Computed values

Nb4P4SeS3 [C2]; PET-MAD-S 1.6 (machine-learned potential); transverse elastic wave velocity in the polycrystal 3.460 km s⁻¹; elastic Debye temperature θ_D 450.3 K
L10 NiFe [P4/mmm], (110) surface, 7.0 Å film; DFT-PBEsol; E_surf 2.8 J m-2
ordered Ta0.4Nb0.6N [No. 5], (100)-oriented surface, 10.3 Å slab; DFT-PBE; vacuum work function 3.2 eV
AlIn3Se4 [P1], sheet, 1 layer; rVV10; cleaving energy 0.4 J m-2
AlPtCo2 [No. 47], (110)-oriented surface, 6.4 Å slab; EAM (force field); E_surf 1.9 J m-2
NiCoFe [No. 107], (100)-oriented surface, 4.9 Å slab; DFT (r2SCAN); vacuum work function 4.5 eV
Ti3Zr2HfN6 [No. 1], neutral Ti monovacancy (V_Ti) (site 1 of 3), supercell of 36 atoms; DFT (r2SCAN); avg. 1NN radial relaxation around the defect (+ outward, − inward) 0.093 Å; displacement d_max of the most displaced host atom 0.141 Å
BaAl2Te4 [I422]; DFT (r2SCAN); calculated bandgap 1.8 eV
Cu3Co [No. 166]; DFT-PBEsol; V/N 11 Å³/atom
CdZnSSe [P3m1], Cl substituting for Se, 1 in 9; PBEsol+D3(BJ); calculated maximum bandgap in the neighbourhood of the Fermi energy 0.752 eV; calculated energy of the lowest unoccupied state relative to the highest occupied state 0.000 eV [experiment: Cd0.5Zn0.5S0.5Se0.5 (wurtzite, P63mc): band gap 2.45 eV (film, 300 K, optical transmission)]
Al2NP [No. 160], (11-20)-oriented surface, 6.9 Å slab; hybrid DFT (HSE06); CBM depth below vacuum 3.6 eV
Ti2NF2Br [No. 47]; DFT (r2SCAN); density of states within about 0.4 eV of the Fermi energy 0.360 states/eV per atom
NbTiO4 [No. 44], N incorporated on the O sublattice (N_O) (next to 2 Nb and 1 Ti), 6.25% N substitution; DFT (r2SCAN); length of lattice vector a 3.913 Å; cell parameter along the b axis 6.146 Å; cell length c 9.015 Å; ⟨d_NN⟩ (dopant site, 3-fold coordination) 1.957 Å; ΔV/V (per-atom volumes) -0.476 %
Na5C3N6 [No. 229]; DFT-PBE (remark: doubtful); density of states within about 0.4 eV of the Fermi energy 0.363 states/eV per atom
w-boron nitride, (10-10)-oriented surface, 11.0 Å slab; non-SCC DFTB+LJ (tight binding); E_surf 1.2 J m-2
cadmium oxide [No. 136], (001)-oriented surface, 5.4 Å slab; r2SCAN+rVV10; ionization potential (IP) 5.6 eV
In2SeS [P-6m2]; PBE+D3(BJ); length of lattice vector a 3.943 Å; cell length c 16.51 Å
CuCrSe2 [R3m], (11-20) surface, 7.3 Å film; DFT-PBE (remark: doubtful: it includes the strain energy of another functional's geometry); E_surf 0.4 J m-2
wurtzite SiGe [P63mc], (10-10) surface, 13.5 Å film, hydrogen-capped; DFT-PBEsol; CBM depth below vacuum 3.7 eV
TaGe2 [P3212], neutral Ge vacancy, 27-atom cell, Ta-rich; rev-vdW-DF2 (remark: doubtful: it includes the strain energy of another functional's geometry); formation energy E_f 0.8 eV
delta-MoN [P63mc], B substituting for N (site 2 of 2), 12.5% B; DFT-PBE; density of states within about 0.4 eV of the Fermi energy 0.485 states/eV per atom
HfSnS3Se, sheet; hybrid DFT (HSE06) (remark: doubtful); ionization potential (IP) 6.7 eV
HfSiC2 [P3m1], N substituting for C (next to 1 Hf and 3 Si), 1 in 18; DFT (r2SCAN); length of lattice vector a 3.340 Å; cell length c 5.410 Å; ⟨d_NN⟩ (dopant site, 4-fold coordination) 2.077 Å; ΔV/V (per-atom volumes) -0.348 %
ordered Ge0.5Si0.5O2 [No. 5]; MACE-MPA-0 (machine-learned potential); V/N 16 Å³/atom